Simulation summary

Formula, Space group, Case, Theory, Remark, Result, experimental value
P1 Ru1 Se1, P2_1/c, -, r2SCAN meta-GGA, -, lowest zone-centre optic mode frequency (negative when imaginary) 137.6 cm-1, -
Ba2 F1 H1 I2, P-4m2, -, PET-MAD-S 1.6+D3(BJ) (machine-learned potential), -, heat of formation -2.50 eV atom⁻¹, -
Cd1 Mg2 O8 Pt2 Zn1, Imm2, +0.5% uniaxial strain along [010], HSE06 hybrid DFT, -, calculated direct band gap 2.714 eV, -
In4 S2 Se1 Te3, P1, +2% biaxial strain in the (010) plane, DD-RSH-CAM, -, calculated direct band gap 2.186 eV, -
LaIrNi, P-6m2, -, GAM, -, bulk modulus 92 GPa, -
Br6 Ga1 In1, C2, -, r²SCAN+D3(BJ), -, heat of formation -1.15 eV atom⁻¹, -
BaCrNiAs2, I-4m2, +3.6% biaxial strain in the (100) plane, r²SCAN+rVV10, doubtful, N(E) within ~0.2 eV of EF 0.358 states/eV per atom; spin polarization near the Fermi level 88.83 %; largest local spin magnetic moment μ_spin 2.927 Bohr magnetons; strain energy 22.50 meV atom⁻¹; ⟨σ∥⟩ (tension positive) 4.551 GPa, -
Al3 Bi4 Ga3 P2, P3m1, -, PET-MAD-S 1.6 (machine-learned potential), -, elastic stiffness constant C44 23.39 GPa; Poisson's ratio (Voigt–Reuss–Hill average) 0.270; polycrystalline longitudinal elastic wave velocity vl 3.849 km s⁻¹; transverse sound velocity vt of the polycrystalline aggregate 2.159 km s⁻¹; Debye temperature derived from elastic moduli 235.5 K, -
ilmenite-type sodium niobate, -, -1% biaxial strain in the (0001) plane, vdW-DF2, -, volume 13.3 Å³/atom, unstrained NaNbO3 (R-3): volume 12.83 Å³/atom (diffraction)
CrB-type YCo, -, -, r2SCAN meta-GGA, without LO-TO splitting, highest Γ-point phonon frequency 275 cm-1, -
I6 Rb3 Y1, R-3, -, DFT (PBEsol), -, bulk modulus 9 GPa, -
Na6 S2 Se1, I4/mmm, -, PBEsol+U, -, εs 7.0, -
Si1 Sr1 Zn3, I4mm, -, HISS, -, lowest zone-centre optic mode frequency (negative when imaginary) 105.6 cm-1, -
rhombohedral graphite (carbon), R-3m, at 1 GPa, optB88-vdW, -, volume 8.5 Å³/atom, C (R-3m) at ambient pressure: volume 8.74 Å³/atom (diffraction)
CdTl2SiSe4, I-42m, -, DFT (PBEsol), -, Debye temperature derived from elastic moduli 148.9 K, -
Cs1 O8 S2 Y1, P-3m1, -, r²SCAN+D3(BJ)-ATM, -, lowest zone-centre optic mode frequency (negative when imaginary) -64.06 cm-1; mean clamped-ion dielectric constant 2.340; static refractive index n(0) averaged over directions 1.530; birefringence (ne − no) -0.016, -
WCo3, I4/mmm, -, DFT (PBEsol), -, volume 11.3 Å³/atom, WCo3 (P63/mmc): volume 11.69 Å³/atom (diffraction)
Zn4AsPN6, Cm, +1% biaxial strain in the (010) plane, TPSS, -, calculated E_gap 1.91 eV, -
Ag1 Ga1 Mg2 O4, I-42m, -, r2SCAN meta-GGA, -, calculated direct band gap 1.857 eV, -
Ba2 Lu1 O6 P1, Fm-3m, -, SevenNet-l3i5+D3(BJ) (machine-learned potential), -, GH 86.40 GPa; isotropic Young's modulus in the Voigt–Reuss–Hill (VRH) scheme 224.1 GPa; Poisson's ratio (Voigt–Reuss–Hill average) 0.297; polycrystalline longitudinal elastic wave velocity vl 6.320 km s⁻¹; transverse sound velocity vt of the polycrystalline aggregate 3.398 km s⁻¹; Debye temperature derived from elastic moduli 482.9 K, -
C4 Cu1 N3, Ima2, -, rVV10, -, calculated E_gap 2.56 eV, -
rhombohedral Ir3Te8, -, -, DFT (PBEsol), without LO-TO splitting, highest Γ-point phonon frequency 190 cm-1, -
ZnZr3Ti2, P4/mmm, -, r²SCAN+SOC, -, calculated E_gap 0.00 eV, -
Ca1 Li2 S1 Si1 Te3, Cm, -, mBEEF, doubtful: it relaxed to a cell whose proportions differ from the given one's by over 8%, directional harmonic mean hole mass ⟨1/mh*⟩⁻¹ 0.892 mₑ, -